platinum dibismuthide in P-3m1, bismuth-site antimony, 16.7% Sb by r²SCAN => a 4.146 Å, unit cell dimension c 5.465 Å, mean dopant-site bond length (CN = 3) 2.655 Å, volumetric strain based on volume per atom -1.296 %
(100)-oriented Mg3Ag3Zn2 surface in Immm, 8.3 Å film by HSEsol (remark: doubtful: it includes the strain energy of another functional's geometry) => E_surf 1.10 J/m^2
vanadium ditelluride in P-6m2, tellurium-site antimony (site 1 of 4), 12.5% Sb by LDA => electronic DOS in a window of about ±0.4 eV centered on the Fermi energy 0.767 states/eV per atom, degree of spin polarisation around EF -11.24 %, total spin moment per cell 3.877 μB, highest spin moment of any atom 1.223 μB
(100)-oriented Co3Ag2Al surface in C2/m, 8.1 Å film by PBEsol+DMFT => largest long-lived d-shell local moment in the paramagnetic state 1.347 μB, maximum instantaneous local moment of a d shell 1.740 μB, effective mass enhancement 3.693
Ta2W9Mo, (10-10) surface slab, about 8 Å thick ({211} on the underlying cubic axes), with Re for the outermost W by HSE06 => electronic DOS in a window of about ±0.2 eV centered on the Fermi energy 0.602 states/eV per atom
(100)-oriented Sc2MoGa5 surface in I4mm, 6.1 Å film by PBEsol+DMFT => largest long-lived d-shell local moment in the paramagnetic state 0.251 μB, maximum instantaneous local moment of a d shell 1.819 μB, effective mass enhancement 1.069
GaAlAsSb in Cm, (010) surface, 5.3 Å film by HSE06 => theoretical VBM–CBM gap 0.00 eV
chalcopyrite AgAlSe2 in I-42d, Pb substituting for Ag, 1 in 10 by PBEsol => energy of substitution 1.42 eV
alamosite (lead metasilicate), neutral lead vacancy (site 3 of 3), 60-atom cell by r²SCAN => mean outward displacement of first-shell atoms from the defect site 0.188 Å, displacement d_max of the most displaced host atom 0.606 Å
Rh3CoRu3Ti in Pmm2 by PET-OMat-S (machine-learned potential) => mean atomic volume 13.7 A^3/atom
Mo4S7Te in P3m1, neutral molybdenum vacancy (site 4 of 4), 36-atom cell, from the pure elements by r2SCAN+D3(BJ) => ΔEf 3.95 eV
InSb2Te4 in R-3m, two-dimensional crystal, 1 layer by r2SCAN+D3(BJ) => heat of formation -0.14 eV atom⁻¹
Y6GeP2Se3 in P-1, neutral selenium vacancy (site 1 of 2), 36-atom cell, from the pure elements by r²SCAN => ΔEf 4.74 eV
Ta5Al3 in Fmmm, tantalum-site tin (14-fold site), 1 in 20 by r²SCAN => electronic DOS in a window of about ±0.4 eV centered on the Fermi energy 0.429 states/eV per atom
Bi4As2S3 in P-3m1, sulfur-site bromine (3-fold site), 1 in 12 by PET-OMat-S+D3(BJ) (machine-learned potential) => energy of substitution -0.40 eV
KCdCO3F in P-6c2, neutral F vacancy, 42-atom cell by HISS => theoretical widest band gap in the vicinity of the Fermi level 3.697 eV, theoretical E_LUMO − E_HOMO 1.252 eV, total spin moment per cell 1 μB, highest spin moment of any atom 0.059 μB; vs measured: undoped KCdCO3F (P-6m2): optical gap = 5.11 eV (powder, diffuse reflectance)
Ca2IrRhZn4 in Amm2 by HSE06 => theoretical VBM–CBM gap 0.00 eV
RuPdAs in F-43m, neutral palladium vacancy, 48-atom cell by MS0 => electronic DOS in a window of about ±0.4 eV centered on the Fermi energy 0.522 states/eV per atom
HfZrTiN2 in Cm by PET-MAD-S 1.6 (machine-learned potential) => mean atomic volume 13.3 A^3/atom
Bi2SbAs5Te6 in Pm by revTPSS => theoretical VBM–CBM gap 0.00 eV
Ru2B3 in P63/mmc, boron-site oxygen (6-fold site), 1 in 24 by r²SCAN => a 2.912 Å, unit cell dimension c 12.79 Å, mean dopant-site bond length (CN = 6) 2.210 Å, volumetric strain based on volume per atom 0.447 %
TiRuFeGe in F-43m by LDA (remark: doubtful: it includes the strain energy of another functional's geometry) => heat of formation -0.64 eV atom⁻¹
Pd7In in Fm-3m, Ag substituting for In, 1 in 4 by PBEsol => energy of substitution 1.82 eV
HfAu4Ga in Cmmm, (100) surface, 9.8 Å film by HSE06 => theoretical VBM–CBM gap 0.00 eV
(110)-oriented Ag4Cu3 surface in C2/m, 10.9 Å film by EAM (force field) => E_surf 1.17 J/m^2
BeZnTe2 in Pmc21 by r2SCAN+rVV10 => heat of formation -0.48 eV atom⁻¹
(010)-oriented BiAsS3 surface in Pnma, 5.7 Å film by PBEsol => electron affinity 4.50 eV
Pt9InSn2 in P4/mmm, neutral tin vacancy, 24-atom cell, from the pure elements by HSE06 (remark: doubtful: it includes the strain energy of another functional's geometry) => ΔEf 3.61 eV
ZrSHCl in R3m, sheet, 2 layers by HSE06+D3 => energy of cleavage 0.36 J/m^2
CoCu2Al3 in P3m1, neutral cobalt on the aluminum site (next to 9 Al and 3 Co), 54-atom cell by r²SCAN => mean outward displacement of first-shell atoms from the defect site -0.073 Å, displacement d_max of the most displaced host atom 0.115 Å
TlCl2Br in Cm, two-dimensional crystal, 1 layer by HISS+SOC (remark: doubtful) => ionization energy 8.63 eV
MgV2O4 in P3m1, Ti substituting for V (site 6 of 6), 1 in 12 by r²SCAN => electronic DOS in a window of about ±0.4 eV centered on the Fermi energy 0.361 states/eV per atom, degree of spin polarisation around EF 99.63 %, total spin moment per cell 23 μB, highest spin moment of any atom 1.812 μB